crystal, symmetry, system, method, calculated band gap [eV], experiment
Hf3TiN, Pm-3m, -, GGA-PBEsol, 0.0, -
Sc2AsTe, P63/mmc, -, HSE12, 0.0, -
PdPb2(100), I4/mcm, 10.3 Å film, HSE, 0.0, "bulk PdPb2 (I4/mcm): band gap 0 eV (a metal, no gap)"
Ca2LaPt2, I4/mmm, -, revTPSS, 0.0, -
CuHg2BSe2S2, P1, -, r²SCAN, 0.2, -
HfZr2CN2, I4/mmm, -, GGA-PBEsol, 0.0, -
PtIn5(100), I4/mcm, 7.0 Å film, HISS, 0.0, -
BeHgZnTe3(010), Imm2, 4.3 Å film, sX-LDA, 2.1, -